First-principles data

When the yttrium gallium aluminum nitride YGaAl2N4 (P-42m, No. 111) is calculated with PET-OMat-S (machine-learned potential), the incompressibility is 154 GPa.

When the barium calcium titanium oxide BaCaTi2O6 (Fm-3m, No. 225) (-0.75% (111) biaxial strain) is calculated with DFT (PBEsol), the calculated band gap Eg is 1.83 eV.

When YMg3Si2 (P6/mmm) (on the lattice of YAg3Si2) is calculated with DFT (PBEsol), the D(E) averaged from about 0.2 eV below to about 0.2 eV above EF is 0.434 states/eV per atom.

We ran PET-MAD-S 1.6 (machine-learned potential) on intermetallic CaMg2Bi2 (P-3m1, No. 164) ([0001] axis strained uniaxially by -1.5%) and found that its V/N is 30.1 Å³ per atom. As measured, unstrained CaMg2Bi2 (P-3m1) has a volume of 29.57 Å³/atom (173 K, diffraction).

We ran WC on ilmenite-type lithium metaniobate and found that its calculated band gap Eg is 3.84 eV. Measurements on LiNbO3 (R3c) find a band gap of 3.97 eV (optical absorption edge).

We ran DFT (PBEsol) on Bi2FeAlO6 (R3) (-1.5% uniaxial strain along [0001], other dimensions held) (remark: not the ground state) and found that its mean nearest-neighbour distance is 1.998 Å, its distance from aluminum to the closest atom in its first coordination shell is 1.882 Å and its first-shell Al bond distance (max.) is 1.960 Å.

We ran PBE+U+D3(BJ)-ATM on MgZnO2 (R-3m) (-2.25% uniaxial strain along [0001]) and found that its V/N is 9.5 Å³ per atom.

When CsCl-type indium(II) selenide is calculated with revTPSS (remark: doubtful), the D(E) averaged from about 0.2 eV below to about 0.2 eV above EF is 0.326 states/eV per atom.